| compound | space group | functional | remark | calculated band gap [eV] | lab value |
|---|---|---|---|---|---|
| AgF | P6_3/mmc | HSE06 hybrid DFT | doubtful: it relaxed to a cell whose proportions differ from the given one's by over 8% | 1.59 | AgF (Fm-3m): band gap = 2.8 eV (4.8 K) |